PBE+D3(BJ) gives a 2D sheet of Sb2Se2Te (two monolayers stacked with a 180° twist, selenium above antimony) (remark: doubtful) an electron affinity χ of 4.18 eV.

DFT (PBE) gives ordered Ta0.5Nb0.5As0.5P0.5 in Pmm2 (1:1 superlattice) an average nearest-neighbor distance around Ta (CN = 6) of 2.589 Å.

DFT (PBE) predicts that ordered Hf0.5Ti0.5Ta0.5Nb0.5N2 in P2/m (1:1 superlattice) has a formation energy from the elements of -1.46 eV per atom.

Stillinger-Weber (force field) predicts that ordered ZnS0.5Te0.25Se0.25 in P-4m2 (3:3 superlattice) has a mean atomic volume of 23.0 Å^3/atom.

PBE+D3(BJ) predicts that a sheet of MoS2 (two layers, parallel, S over S) has an a-axis lattice constant of 3.150 Å, a mean nearest-neighbour distance of 2.401 Å, an out-of-plane distance between the outermost atoms of 9.799 Å and a center-to-center interlayer distance of 6.662 Å.

HSE06 hybrid DFT predicts that a sheet of MoTe2 (two layers, parallel, Te over a hollow) (remark: doubtful) has an electron affinity χ of 3.63 eV.

DFT (PBEsol) predicts that La2MnCoSiGe in Pmm2 (1:1 superlattice) has a net magnetization of 0.09 μ_B/atom.

DFT (PBE) gives cubic BaTiO3 in Pm-3m an average electron effective mass of 0.59 m_0. Experiment gives BaTiO3 (phase not stated) an electron mass of 10 m_e (smallest effective mass, slightly oxygen-deficient).

SevenNet-0+D3(BJ) (machine-learned potential) gives wurtzite GaN in P6_3mc a mean atomic volume of 11.5 Å^3/atom. In experiments on it, the volume is 11.52 Å³/atom (diffraction).

DFT (PBEsol) gives PdPtNi2Zn4 in Pmmm (1:1 superlattice) a mean atomic volume of 12.7 Å^3/atom.

HSE06 hybrid DFT gives ScNbO4 in Cmmm a calculated bandgap energy of 3.56 eV. Measurements on ScNbO4 (monoclinic wolframite-type, P2/c) find a band gap of 4.8 eV (powder, UV-vis diffuse reflectance).

DFT (PBEsol) gives Sn2SSeTe2 in P3m1 a N(E) within ~0.4 eV of EF of 0.435 states/eV per atom.